Compound  Case  Functional  Volume [Å³ per atom]  lab value
halite (common salt)  P = 2 GPa  GGA-PBEsol  21  NaCl (Fm-3m) at ambient pressure: volume = 21.99 Å³/atom (293 K, diffraction)